Simulation summary

## AlBP2 [P3m1, trigonal], (11-20) biaxial strain, ε = +1%
HSE06@PBE results
theoretical VBM–CBM gap: 0.97 eV

## Zn4TeS3 [P-43m]
WC results
theoretical VBM–CBM gap: 1.28 eV

## 3C-SiC [F-43m], at 20 GPa
GW (G0W0 from PBEsol) results
theoretical VBM–CBM gap: 2.20 eV
measured: SiC (β (cubic, diamond-type), F-43m) at ambient pressure: band gap 2.2 eV

## half-Heusler ZrCoSb [F-43m]
r²SCAN results
theoretical VBM–CBM gap: 1.23 eV

## cesium hexafluoroniobate (CsNbF6) [R-3, rhombohedral]
revPBE results
theoretical VBM–CBM gap: 5.64 eV

## lanthanum fluorosulfide (LaSF) [P4/nmm, tetragonal], (001) biaxial strain, ε = -1.5%
PBE0@PBE results
theoretical VBM–CBM gap: 3.03 eV
measured: unstrained LaSF (P4/nmm): band gap 2.71 eV (powder, diffuse reflectance)

## half-Heusler YNiSb, uniaxially strained by +1.5% along [001]
GW (G0W0 from PBE) results
theoretical VBM–CBM gap: 0.83 eV

## rutile-type magnesium hydride, at 5 GPa
rev-vdW-DF2 results
theoretical VBM–CBM gap: 3.86 eV

## Ti2AlN [P63/mmc, hexagonal], at 15 GPa
PBEsol results
theoretical VBM–CBM gap: 0.00 eV
measured: Ti2AlN (MAX phase, P63/mmc) at ambient pressure: band gap 0 eV (a metal, no gap)

## SrZn2As2 [P-3m1, trigonal]
HSE06@PBE results
theoretical VBM–CBM gap: 1.09 eV

## vacancy-ordered double perovskite cesium hexabromostannate
r²SCAN results
theoretical VBM–CBM gap: 1.82 eV

## ordered In0.5Ga0.5N [R-3m, rhombohedral]
HSE06@PBE results
theoretical VBM–CBM gap: 1.54 eV
measured: In0.5Ga0.5N (alloy, wurtzite, P63mc): band gap 1.75 eV (film, 295 K, optical absorption)

## ReC2 [P63/mmc, hexagonal]
r2SCAN+SOC results
theoretical VBM–CBM gap: 0.00 eV

## graphite (carbon) [P63/mmc, hexagonal], at 4 GPa
HSEsol results
theoretical VBM–CBM gap: 0.00 eV
measured: C (graphite, P63/mmc) at ambient pressure: band gap 0.0 eV (0 K)

## antifluorite sodium oxide
PBEsol results
theoretical VBM–CBM gap: 1.94 eV

## AgCu2In [P-6m2, hexagonal]
r2SCAN+D3(BJ)-ATM results
theoretical VBM–CBM gap: 0.00 eV

## RuIrGeV [P4mm, tetragonal]
LDA results
theoretical VBM–CBM gap: 0.00 eV

## beryllium (Be) [P63/mmc, hexagonal], at 1.5 GPa
r2SCAN+D4 results
theoretical VBM–CBM gap: 0.00 eV
measured: Be (P63/mmc) at ambient pressure: band gap 0 eV (a metal, no gap)

## MgAu [P4/nmm]
PBEsol results
theoretical VBM–CBM gap: 0.00 eV

## epsilon-dititanium nitride, +2.4% [110] uniaxial strain, lateral dimensions fixed
LDA results
theoretical VBM–CBM gap: 0.00 eV

## wurtzite BP [P63mc]
HSE06 results
theoretical VBM–CBM gap: 1.78 eV
measured: BP (F-43m): band gap 2.2 eV (powder, optical spectroscopy)

## TiSi2C3 [I-4m2, tetragonal], under biaxial strain of +1% in the (001) plane, other dimensions fixed
PBE results
theoretical VBM–CBM gap: 0.87 eV

## vacancy-ordered double perovskite rubidium hexachloroplatinate, cell parameters taken from Cs2PtCl6
HSE06@PBE results
theoretical VBM–CBM gap: 3.39 eV

## zinc-blende AlP [F-43m], -1% biaxial strain in the (001) plane
LDA results
theoretical VBM–CBM gap: 1.42 eV
measured: unstrained AlP (zincblende, F-43m): band gap 2.41 eV (298 K, indirect)